Computed values

DFT (r2SCAN) predicts that cubic boron arsenide has a shear modulus (Hill average) of 136.9 GPa, a Young's modulus (Hill average) of 310.9 GPa, an elastic constant C11 of 290.3 GPa, an elastic constant C12 of 68.10 GPa and an elastic constant C44 of 157.4 GPa. Experimentally, it has a shear modulus of 128 GPa (cubic), a Young's modulus of 388 GPa (cubic, single crystal), a C11 of 291 GPa (single crystal, 295 K, picosecond interferometry), a C12 of 79.5 GPa (zinc blende, single crystal, from C11 and literature bulk modulus) and a C44 of 173 GPa (single crystal, 295 K, picosecond interferometry).

rev-vdW-DF2 gives Bi2SbGaTe6 [Cm] (+0.75% biaxial strain in the (100) plane) a lattice constant a of 20.31 Å, a lattice constant b of 4.319 Å, a lattice constant c of 7.546 Å, a density of 6.974 g/cm³, a mean distance to the nearest neighbour of 2.968 Å and a shortest distance from Sb to its first shell of neighbours of 2.980 Å.

PET-OMAD-S (machine-learned potential) predicts that HZO (HfZrO4) [Pmmm] has a volume of 12.5 Å³ per atom.

DFT (PBEsol) predicts that Ga2LiNi [Fm-3m] (remark: without LO-TO splitting) has a top optical phonon of 419 cm⁻¹.

SevenNet-l3i5 (machine-learned potential) gives Ba2TiMnO6 [P4/mmm] (remark: not the ground state) a bulk modulus of 147 GPa.

DFT-LDA predicts that a 2D sheet of Hf3S3Se5Ta (+0.5% biaxial strain in its plane) has a mean distance to the nearest neighbour of 2.529 Å, a height between the outermost atoms of 3.256 Å, a shortest distance from Se to its first shell of neighbours of 2.576 Å and a longest distance from Se to its first shell of neighbours of 2.650 Å.

PET-MAD-S 1.6 (machine-learned potential) gives zinc silicon nitride (ZnSiN2) [Ima2] (remark: without LO-TO splitting) a top optical phonon of 1049 cm⁻¹.

SevenNet-0 (machine-learned potential) gives C6HfSi5 [P3m1] a lowest optical phonon at the zone centre (negative if imaginary) of 56.21 cm⁻¹.

PBE+D3(BJ) gives Zn2SSe [Pmn21] (+1.6% biaxial strain in the (010) plane, other dimensions held) an energy relative to the unstrained cell of 5.185 meV/atom and a mean in-plane stress, positive in tension of 2.403 GPa.

DFT (r2SCAN) predicts that Sn3Ge4Si3 [Cm] (+2% biaxial strain in the (11-20) plane) has a volume of 26.1 Å³ per atom.

DFT (PBE) predicts that CdMnSe2 [P-3m1] (remark: not the ground state) has a largest spin moment on one atom of 4.303 μB.

EAM (force field) gives Ni2Pd [P-3m1] (remark: without LO-TO splitting) a top optical phonon of 259 cm⁻¹.

DFT (PBE) predicts that Si2TiZr [Pmn21] (-1.6% biaxial strain in the (001) plane) has a longest distance from Zr to its first shell of neighbours of 2.932 Å and a strain normal to the (001) plane of 0.838 %.

DFT (r2SCAN) predicts that a sheet of VCrCl6 (+1% uniaxial strain in its plane, at right angles to a shortest lattice vector) has a net moment of 0.62 μB per atom.

AM05 gives HfO7RuSr3 [I4mm] (remark: doubtful: the run may have ended in a false, metastable or unconverged electronic or spin state) a net moment of 0.00 μB per atom.

DFT (PBEsol) predicts that F2NaRb [R-3m] has a volume of 16.9 Å³ per atom.